GGA-PBEsol run on Ta4GeP3 in C2 finished: mean atomic volume = 15.9 A^3/atom
GGA-PBEsol run on Hf4BN in Cmmm, no. 65 (remark: without LO-TO splitting) finished: top zone-centre optical mode = 625 cm^-1
r2SCAN meta-GGA run on NiLiP in P4/nmm, no. 129 finished: heat of formation = -0.65 eV/atom
GFN1-xTB (tight binding) run on zinc-blende AlAs in F-43m, +1.5% uniaxial strain along [110] finished: strain-induced change in total energy = 1.087 meV/atom, tension-positive uniaxial stress = 1.072 GPa
HSE06 hybrid DFT run on Ti2Zr3Zn in P4/mmm, no. 123 (remark: without LO-TO splitting) finished: top zone-centre optical mode = 236 cm^-1
TM run on Al5InAsSb5 in P3m1, no. 156, +3% biaxial strain in the (11-20) plane finished: strain-induced change in total energy = 17.45 meV/atom, mean in-plane stress (negative in compression) = 3.185 GPa
HSE06 hybrid DFT run on Hg4S2SeTe in I-4, no. 82 finished: calculated band-gap energy = 0.00 eV
GGA-PBEsol run on ZnTlAlSe3Te in P1, -0.5% biaxial strain in the (001) plane (remark: without LO-TO splitting) finished: top zone-centre optical mode = 349 cm^-1
r2SCAN meta-GGA run on CaSrRa2Br8 in C2/m, no. 12 finished: highest Γ-point phonon frequency of the simulation cell = 154.5 cm^-1, energy of mixing ΔE_mix (reference states: RaSrBr4 and RaCaBr4, both in space group R-3m) = 1.414 meV/atom
GGA-PBEsol run on SrHgSi in P63/mmc, +2.4% uniaxial strain along [0001] finished: mean atomic volume = 25.8 A^3/atom
HSE06 hybrid DFT run on BiSc2O2 in I4/mmm, no. 139, on the lattice of Y2BiO2 finished: DOS near EF (about ±0.2 eV) = 0.112 states/eV per atom
MACE-MPA-0 (machine-learned potential) run on ZrRhCuSn in F-43m finished: incompressibility = 159 GPa
r2SCAN meta-GGA run on SrMgZnAl2 in Imm2 finished: mean atomic volume = 22.7 A^3/atom
optB88-vdW run on WCaSe4 in I4_1/a, no. 88 finished: mean atomic volume = 28.1 A^3/atom
HSE06 hybrid DFT run on Cu3AsS4 in P-43m, no. 215, +1.6% biaxial strain in the (001) plane (remark: doubtful) finished: calculated smallest direct gap = 0.816 eV [measured: unstrained Cu3AsS4 (Pmn21): smallest direct gap = 1.44 eV (optical and photocurrent spectra)]
GGA-PBEsol run on Zn5HgS4Te2 in R3, no. 146 finished: heat of formation = -0.55 eV/atom